Simulation summary

r2SCAN meta-GGA predicts that tetragonal Pd2Ni2GeSi (P4mm) has an average volume per atom of 13.0 Å^3/atom.
PET-OMat-S+D3(BJ) (machine-learned potential) predicts that hexagonal BaCdPH (P63mc) has an average volume per atom of 22.7 Å^3/atom.
PET-MAD-S 1.6 (machine-learned potential) gives trigonal Ca3Zn5O8 (calcium zinc oxide) (P3m1) an average volume per atom of 13.8 Å^3/atom.
r2SCAN meta-GGA predicts that cubic Fr2BaSrF6 (francium barium strontium fluoride) (Fm-3m) ((111) in-plane biaxial strain of +2%) has an average volume per atom of 24.3 Å^3/atom.
HSE06 hybrid DFT gives tetragonal In5N4Sb (I-4) an average volume per atom of 18.1 Å^3/atom.
Experiment gives SrSnO3 (Pnma) a volume of 13.07 Å³/atom (diffraction). TPSS predicts that rhombohedral SrSnO3 (strontium stannate) (R-3c) has an average volume per atom of 13.6 Å^3/atom.
Experiment gives SiS2 (I-42d) a volume of 21.34 Å³/atom (diffraction). vdW-DF-C09 predicts that CdI2-type silicon disulfide has an average volume per atom of 17.8 Å^3/atom.
HSE12s gives cubic Fe3Al (triiron aluminide) (Fm-3m) ((001) in-plane biaxial strain of +1%) an average volume per atom of 12.9 Å^3/atom.
AM05 predicts that trigonal intermetallic In7Sn2 (P-31m) ((11-20) in-plane biaxial strain of +1.6%) has an average volume per atom of 26.4 Å^3/atom.
DFT (PBEsol) gives orthorhombic RbCsGaF5 (rubidium cesium gallium fluoride) (Pmmm) an average volume per atom of 19.9 Å^3/atom.
r2SCAN meta-GGA predicts that RbLiZnO2 (I-4m2) has an average volume per atom of 14.0 Å^3/atom.
Measurements on SrTa2O6 (Pnma) find a volume of 13.12 Å³/atom (diffraction). MACE-MPA-0 (machine-learned potential) predicts that monoclinic SrTa2O6 (strontium metatantalate) (C2/m) has an average volume per atom of 15.1 Å^3/atom.
DFT (PBEsol) gives Ag2B2SeTe3 (C2) (+1.5% biaxial strain in the (001) plane) an average volume per atom of 22.4 Å^3/atom.
SevenNet-0 (machine-learned potential) predicts that tetragonal intermetallic YSc3Cu4 (P4/mmm) has an average volume per atom of 18.1 Å^3/atom.
r2SCAN meta-GGA predicts that orthorhombic RbKScF5 (rubidium potassium scandium fluoride) (Pmmm) has an average volume per atom of 19.4 Å^3/atom.
DFT-LDA predicts that cubic Al3BN4 (P-43m) ((110) in-plane biaxial strain of -0.5%) has an average volume per atom of 9.0 Å^3/atom.